Computed values

formula; space group; system; theory; remark; result; observed
Pb₃ZrSn₂O₉; P4/mmm, No. 123; -; r²SCAN; -; mean electron mass 0.36 m_e; -
CdSnBr₄; C2/m, No. 12; -; optB88-vdW; -; calculated smallest direct gap 2.695 eV; -
calcium nitride hydride; P-3m1, No. 164; -; PET-MAD-S 1.6+D3(BJ) (machine-learned potential); -; volume 15.8 Å³/atom; Ca2NH (Fd-3m): volume = 16.28 Å³/atom (293 K, diffraction)
GaBNP; P3m1; at 15 GPa; MACE-MPA-0 (machine-learned potential); -; lowest optical phonon at the zone centre (negative if imaginary) 124.8 cm⁻¹; -
La₂PtIn₅Ga₅; I-4m2, No. 119; -; GGA-PBE; -; calculated band gap 0.00 eV; -
TaSi2C3; P3m1; -; LDA; doubtful: it includes the strain energy of another functional's geometry; energy of formation -0.07 eV/atom; -
Ge₄InBi₃Te₁₀; Pm, No. 6; -; r²SCAN0; -; calculated band gap 1.48 eV; -
rutile vanadium dioxide; -; ε_biax = -0.5% in the (001) plane; r²SCAN; doubtful; "density of states within about 0.2 eV of the Fermi level 0.890 states/eV per atom; energy relative to the unstrained cell 0.742 meV/atom; mean in-plane stress, positive in tension -2.156 GPa"; -
WSeTe; P-3m1, No. 164; ε_biax = -1% in the (0001) plane; HSE06@PBE; -; calculated smallest direct gap 1.864 eV; -
VNbO₄; Cmmm, No. 65; +2.4% uniaxial deformation along [100]; GGA-PBEsol; -; "longest distance from Nb to its first shell of neighbours 2.030 Å; mean transverse strain -0.445 %"; -
BiTaF8; Cmmm; -; HSE06@PBE; -; calculated band gap 5.01 eV; -
CaCu5-type LaCo₅; -; ε_biax = +1% in the (0001) plane; CHGNet 0.3.0 (machine-learned potential); -; volume 14.6 Å³/atom; unstrained LaCo5 (P6/mmm): volume = 14.96 Å³/atom (diffraction)
Pb2V2Te5; P-3m1; -; rVV10; -; "density of states within about 0.2 eV of the Fermi level 0.756 states/eV per atom; spin polarisation near the Fermi level 91.32 %; largest spin moment on one atom 2.085 μB"; -
ordered CdS₀.₂₅Se₀.₅Te₀.₂₅; P3m1, No. 156; ε_biax = +2% in the (0001) plane; Stillinger-Weber (force field); -; lowest optical phonon at the zone centre (negative if imaginary) 46.07 cm⁻¹; -
GdRe₄P₁₂; Im-3, No. 204; -; PBE+U; -; lattice constant a 8.223 Å; -
gallium selenide; P6₃/mmc, No. 194; initialized in the wurtzite phase; PBE+D3(BJ); -; calculated band gap 0.00 eV; GaSe (phase not stated): band gap = 2.0 eV (approximate value)